Computed values

| formula | space group | system | method | remark | calculated band gap [eV] | observed |
|---|---|---|---|---|---|---|
| trigonal ordered Sc₀.₅Ga₀.₅N | P3m1 | - | mBJ | - | 3.4 | - |
| spinel magnesium chromite | - | - | AM05 | not the ground state | 0.8 | MgCr2O4 (Fd-3m): band gap = 3.1 eV (nanostructure) |
| monoclinic MgHg₃ZnTe₅ | Cm | - | HSE06@PBE | - | 0.9 | - |
| α-quartz SiO2 | P3121 | +2.4% biaxial strain in the (0001) plane | PW91 | - | 5.7 | unstrained SiO2 (quartz, P3121): band gap = 9.0 eV (approximate) |
| rhombohedral ordered In₀.₅Ga₀.₅S | R3m | - | HSE06@PBE | - | 1.6 | - |
| cubic Ba₂AgO₆I | Fm3̄m | - | LDA (VWN) | - | 0.0 | - |
| SnSSe | - | isolated sheet | HSE06@PBE | - | 1.6 | - |
| trigonal Ru₂PtAg | P3m1 | +3% biaxial strain in the (0001) plane | DFT (PBEsol) | - | 0.0 | - |